We ran MS0 on Na2ZnSnSSe3 in Cm, monoclinic and found that its mean electron effective mass is 0.21 electron masses. When LiS in Fm-3m, cubic is calculated with HSE06 hybrid DFT, the density of states within about 0.2 eV of the Fermi level is 0.700 states/eV per atom and the mean Fermi velocity is 6.084 10⁵ m/s. When Mn2Au3 in I4/mmm, tetragonal is calculated with rSCAN, the volume is 16.7 Å³ per atom. When C2H6Zn in P21/c, monoclinic (at 1 GPa) is calculated with HSE06+D3 (remark: doubtful), the hole mass (harmonic mean over directions) is 2.210 m_e. Experiment gives SiF4 (I-43m) a volume of 15.83 Å³/atom (diffraction). When SiF4 in C2/c, monoclinic is calculated with HSE06+D3, the volume is 15.1 Å³ per atom. We ran HSE06 hybrid DFT on Li4IrAuIn2 in P-6m2, hexagonal (on the lattice of Mg4IrAuIn2) (remark: doubtful) and found that its density of states within about 0.2 eV of the Fermi level is 0.419 states/eV per atom. When TiBi4 in Ibam, orthorhombic is calculated with DFT-LDA, the volume is 27.4 Å³ per atom. When TlSe-type InGaTe2 (+3% uniaxial strain along [100], other dimensions held) is calculated with HSE06 hybrid DFT, the calculated smallest direct gap is 0.363 eV. We ran HSE06 hybrid DFT on Sr3NbN3 in Cmcm, orthorhombic and found that its volume is 20.0 Å³ per atom. We ran r2SCAN meta-GGA on Ti4MnMoNi2 in P4/mmm, tetragonal and found that its formation energy is -0.27 eV per atom. When CdZnCr3O8 in P63mc, hexagonal is calculated with PBE+U, the net magnetic moment is 0.46 μB per atom. When InGaSSe in Pmn21, orthorhombic (-1% biaxial strain in the (001) plane) is calculated with HSE06@PBE, the calculated band gap is 2.10 eV. When Pt2Zr2O in P4/mmm is calculated with SevenNet-0 (machine-learned potential), the elastic constant C44 is 68.54 GPa, the Poisson's ratio (Hill average) is 0.333, the longitudinal speed of sound in a polycrystal is 5.803 km/s, the transverse speed of sound in a polycrystal is 2.901 km/s and the elastic Debye temperature is 390.0 K. We ran WC on MgCu2TiTe4 in I-42m, tetragonal and found that its lowest optical phonon at the zone centre (negative if imaginary) is 33.10 cm⁻¹. We ran HSE06 hybrid DFT on Mg3CdS4 in P-43m and found that its calculated smallest direct gap is 3.796 eV and its median energy of the optical transitions is 7.859 eV. We ran r2SCAN meta-GGA on Na2NiCrF7 in Imma (-1% biaxial strain in the (001) plane) and found that its mean electron effective mass is 2.48 electron masses. We ran DFT-LDA on Fe3Al2Sn in P-3m1 and found that its volume is 12.1 Å³ per atom. We ran RPA@r²SCAN on WSnS4 in Cm and found that its formation energy is -0.42 eV per atom. We ran MACE-MPA-0 (machine-learned potential) on BaIr2In5 in Immm, orthorhombic and found that its volume is 25.1 Å³ per atom. When La2MgN3 in Immm is calculated with DFT (PBEsol), the lowest optical phonon at the zone centre (negative if imaginary) is -169.8 cm⁻¹. We ran r²SCAN+D4 on C9H3BCl4F2N2 in P-1 (at 1.5 GPa) and found that its calculated smallest direct gap is 1.586 eV. As measured, LuFe2 (Fd-3m) has a = 7.217 Å. When LuFe2 in Fd-3m is calculated with DFT (PBEsol), the lattice constant a is 7.009 Å, the density is 11.06 g/cm³ and the mean distance to the nearest neighbour is 2.621 Å. Measurements on unstrained AlAsO4 (P3121) find a volume of 13.66 Å³/atom (diffraction). We ran SevenNet-l3i5 (machine-learned potential) on AlAsO4 in C2221 (-3% biaxial strain in the (001) plane) and found that its volume is 15.4 Å³ per atom. When Nb4TaC4 in I4/m, tetragonal is calculated with revTPSS, the calculated band gap is 0.00 eV.